When Mn substituting for Ni (next to 4 Ir and 8 Ni) in IrRhNi2 in P4mm (1 in 16) is calculated with r2SCAN, the density of states N(E) averaged over approximately E$_{F}$ ± 0.4 eV is 1.245 states/eV per atom, the electron spin polarization in an energy window around E$_{F}$ is -20.95 %, the M$_{tot}$ per cell is 15.59 Bohr magnetons and the maximum atom-resolved spin moment is 3.563 Bohr magnetons.

We ran SevenNet-l3i5 (machine-learned potential) on SrAu$_{2}$Ge$_{2}$ in Fmmm and found that its V/N is 22.4 Å³/atom. When SrAu2Ge2 (I4/mmm) is measured, the volume is 21.05 Å³/atom (diffraction).